Computed values

Within r2SCAN+SOC, YRuIrGa2 (I-4m2, #119) is found to have a V/N of 17.8 Å³/atom.
ordered PtSi1.5Ge0.5 (Pm, #6) was studied in r2SCAN meta-GGA, where its V/N equals 16.4 Å³/atom.
Experimentally, Fe (Im-3m) has a volume of 11.64 Å³/atom (10 K, diffraction). hcp Fe (P63/mmc, #194) was studied in r2SCAN+rVV10, where its V/N equals 9.8 Å³/atom.
Within PET-MAD-S 1.6 (machine-learned potential), Ni3AgAu2In6 (R-3, #148) (+1.5% (0001) biaxial strain) is found to have a V/N of 20.1 Å³/atom.